{"compound": "Ga2PSb", "space_group": "P-4m2", "system": "P-4m2 order with 50% unlike pairs", "method": "DFT-r2SCAN", "theoretical direct gap E_g,dir [eV]": 0.487}
{"compound": "CoNiSi2", "space_group": "Pmn21", "system": "on the lattice of PtNiSi2", "method": "DFT (LDA)", "average DOS within approximately ±0.2 eV of the Fermi level [states/eV per atom]": 0.388}
{"compound": "ScGaB2N4", "space_group": "P-42m", "method": "DFT-PBEsol", "bulk modulus B_0 [GPa]": 235}
{"compound": "elpasolite Br6Cs2NaY", "space_group": "Fm-3m", "method": "HSE03", "theoretical direct gap E_g,dir [eV]": 5.255}
{"compound": "trigonal Bi3STe2", "space_group": "P-3m1", "system": "(0001)-plane biaxial strain: -2.4%", "method": "PBE+D3", "remark": "without LO-TO splitting", "ω_max(Γ) [cm⁻¹]": 217}
{"compound": "hexagonal Ag3AuIn2", "space_group": "P-6m2", "system": "(0001)-plane biaxial strain: +2.4%", "method": "r²SCAN+D3(BJ)", "average DOS within approximately ±0.2 eV of the Fermi level [states/eV per atom]": 0.212}
{"compound": "monoclinic BiSbSe3", "space_group": "Cm", "method": "r²SCAN+D3(BJ)", "density ρ [g cm⁻³]": 6.714, "average nearest-neighbor distance ⟨d_NN⟩ [angstrom]": 2.838, "lattice parameter a [angstrom]": 19.59, "b-axis lattice constant [angstrom]": 4.081, "unit cell dimension c [angstrom]": 13.55, "angle between the a and c axes of the conventional cell [deg]": 129.0}
{"compound": "tetragonal La3N3O4Ti2", "space_group": "I-4m2", "method": "DFT-PBEsol", "lattice parameter a [angstrom]": 3.904, "unit cell dimension c [angstrom]": 20.53, "density ρ [g cm⁻³]": 6.563, "average nearest-neighbor distance ⟨d_NN⟩ [angstrom]": 2.132, "distance from lanthanum to the closest atom in its first coordination shell [angstrom]": 2.331, "longest La–neighbour distance in the first coordination sphere [angstrom]": 2.912}
{"compound": "orthorhombic Al3La2LuO9", "space_group": "Cmmm", "method": "DFT-PBE", "formation energy per atom [eV/atom]": -3.21}
{"compound": "orthorhombic Pb4SSe3", "space_group": "Pmmm", "method": "DFT-PBEsol", "remark": "doubtful: the gap is so narrow that the bands may be crossed or inverted", "theoretical E_g [eV]": 0.10}
{"compound": "trigonal Ag9Sn5", "space_group": "P3m1", "method": "DFT-PBEsol", "volume [A^3/atom]": 20.1}
{"compound": "CdCl2-type nickel(II) chloride", "method": "MACE-MPA-0+D3(BJ) (machine-learned potential)", "volume [A^3/atom]": 20.8, "experiment": "volume = 20.31 Å³/atom (diffraction)"}
{"compound": "trigonal GeO8SiZr2", "space_group": "P3", "system": "uniaxial strain ∥ [11-20]: +1.5%", "method": "rigid-ion Morse (force field)", "volume [A^3/atom]": 25.5}
{"compound": "cubic Ga4MgO8Zn", "space_group": "F-43m", "method": "DFT-PBE", "remark": "doubtful: it includes the strain energy of another functional's geometry", "formation energy per atom [eV/atom]": -1.94}
{"compound": "cubic Cu4EuP12", "space_group": "Im-3", "method": "PBE+U", "net magnetic moment μ [μB per atom]": 0.41}
{"compound": "orthorhombic Ba2Cu3O7Y", "space_group": "Pmmm", "system": "uniaxial [100] strain of +2%, laterally clamped", "method": "DFT-PBEsol", "remark": "doubtful", "average DOS within approximately ±0.4 eV of the Fermi level [states/eV per atom]": 0.347}